formula, symmetry, case, measured, method, remark, result
Ba2PbSiZn2, P-6m2, -, -, r²SCAN, without LO-TO splitting, top zone-centre optical mode 214 cm^-1
BaCa2Pb3S6, C2/m, -, -, WC, -, electron effective mass m* 0.28 m0
BrClLuO2Sc, Pmm2, -, -, r2SCAN+D3(BJ), -, E_f -3.26 eV/atom
PtS6SeTe, Cm, -, -, r2SCAN+D3(BJ), -, electron effective mass m* 0.56 m0
ordered PbMgS1.5Se0.5, Pmm2, -, -, PET-MAD-S 1.6 (machine-learned potential), -, E_f -0.98 eV/atom
beta-SrCN2, R-3m, -, "volume 17.12 Å³/atom (293 K, diffraction)", OFR2, -, average volume per atom 16.9 Å^3/atom
alpha-AuTi, -, +2.4% axial strain along [001] at fixed cross-section, -, PBEsol, -, minimum optical phonon frequency ω_min at the Γ point (imaginary modes negative) 98.04 cm^-1
CaIr2O6, P-31m, -, -, PBEsol, -, D(E) averaged from about 0.2 eV below to about 0.2 eV above EF 0.747 states/eV per atom; spin polarisation in the vicinity of the Fermi level 58.79 %; largest local spin magnetic moment μ_spin 0.554 μB
AgCuGa2O4, P-6m2, "-3.6% (0001) biaxial strain, out-of-plane dimension fixed", -, PBEsol, without LO-TO splitting, top zone-centre optical mode 773 cm^-1
GaIrRhSc, F-43m, constrained to the ScIrCoGa lattice, -, MACE-MPA-0 (machine-learned potential), without LO-TO splitting, top zone-centre optical mode 281 cm^-1
ordered In0.25Ga0.75Se0.875S0.125, P3m1, -, -, rVV10, -, c33 38.83 GPa; c44 8.05 GPa; Poisson's ratio (Voigt–Reuss–Hill average) 0.277
AsCaLaTe, R3m, -, -, LDA, -, minimum optical phonon frequency ω_min at the Γ point (imaginary modes negative) 97.40 cm^-1
ordered In0.2Ga0.2Al0.6Sb, R3m, -, -, r²SCAN, -, hole conductivity effective mass (directional harmonic mean) 0.146 m0
B20 RuSi, -, -, band gap 0.31 eV (activated resistivity), TASK, -, calculated minimum direct band gap 0.406 eV
GaLi2ScTe4, I-4, -, -, PET-OMat-S (machine-learned potential), -, E_f -0.82 eV/atom
Cu2O2ScSe2Y, P4mm, -, -, TASK, -, electron effective mass m* 2.00 m0